First-principles data

GeSc₂Se₂Te₂ in Imm2 by optB88-vdW -> volume 27.0 Å³ per atom
TiCrO₄ in Cmmm by SevenNet-0 (machine-learned potential) -> volume 10.4 Å³ per atom
alpha-potassium hydrogen fluoride by PBEsol -> volume 13.3 Å³ per atom; vs observed: volume = 13.68 Å³/atom (diffraction)
Al₆P₅As in Pmm2 by PBE -> volume 21.3 Å³ per atom
ilmenite-type sodium metaniobate in R3̄ by MACE-MPA-0 (machine-learned potential) -> volume 13.5 Å³ per atom; vs observed: volume = 12.83 Å³/atom (diffraction)
CuAl₄ in Immm by PET-MAD-S 1.6 (machine-learned potential) -> volume 14.8 Å³ per atom
RbCuTiN₂ in P4̄m2 by MACE-MPA-0 (machine-learned potential) -> volume 17.1 Å³ per atom
Ge₃As₄ in P4̄3m by PBE+D3(BJ) -> volume 22.9 Å³ per atom